Computed values

| Crystal | Space group | System | Theory | Remark | Result | expt. |
|---|---|---|---|---|---|---|
| Ta3MoC2 | P3m1 | neutral Mo-on-Ta antisite (site 1 of 3), 24-atom cell | r²SCAN | - | D(E) averaged from about 0.4 eV below to about 0.4 eV above E_F 0.357 states/eV per atom | - |
| Pd13 Pt3 | Amm2, no. 38 | zinc on the palladium site (site 2 of 7), 1/26 substitution | r2SCAN+SOC | - | D(E) averaged from about 0.4 eV below to about 0.4 eV above E_F 1.419 states/eV per atom | - |
| C1 N2 Nb6 | P-31m, no. 162 | - | r²SCAN | - | a-axis length 5.341 Å; c-axis lattice parameter 4.975 Å; mass density 8.072 g/cc; nearest-neighbor distance averaged over all atoms 2.170 Å; closest atom–atom distance 2.168 Å | - |
| Ag2 In1 S1 Se2 | Cc, no. 9 | - | GGA-PBEsol | without LO-TO splitting | highest optical phonon frequency at Γ 296 cm-1 | - |
| Ge3 La1 | R-3m, no. 166 | silicon on the germanium site (12-fold site), 2.78% Si-doped | r²SCAN | - | average nearest-neighbor distance at the 12-coordinate dopant site 3.087 Å; relative change in mean atomic volume -0.168 % | - |
| O3 V1 Zn1 | P-1, no. 2 | (001) surface, 19.9 Å thick film | GGA-PBEsol | - | net magnetization 0.20 Bohr magnetons per atom | - |
| Tl2Cu2HfS4 | C2/m | (010) surface, 5.6 Å film | HSE | - | calculated smallest direct gap 2.049 eV | - |
| Al4 Cu1 Rh3 | Pmmm, no. 47 | neutral copper vacancy, 32-site supercell, all Δμ = 0 relative to the elemental phases | HSE | doubtful: it includes the strain energy of another functional's geometry | formation enthalpy 0.31 eV | - |
| α-NaVO3 | - | - | HSE | - | calculated maximum gap around the Fermi energy 5.018 eV; calculated HOMO-LUMO energy gap ΔE_HL 5.018 eV | band gap 3.1 eV (powder, 295 K, diffuse reflectance) |
| TaWMo2P4 | P3m1 | (11-20) surface, 6.4 Å film | HSE | - | calculated electronic band gap 0.00 eV | - |
| Ge1 Si7 | R-3m, no. 166 | aluminum on the silicon site (next to 6 Si), 1/28 substitution | MS0 | - | D(E) averaged from about 0.4 eV below to about 0.4 eV above E_F 0.466 states/eV per atom | - |
| Pt1 Se6 Sn1 Ti1 | P312, no. 149 | - | vdW-DF2 | - | highest Gamma-point phonon wavenumber of the calculated cell 196.9 cm-1 | - |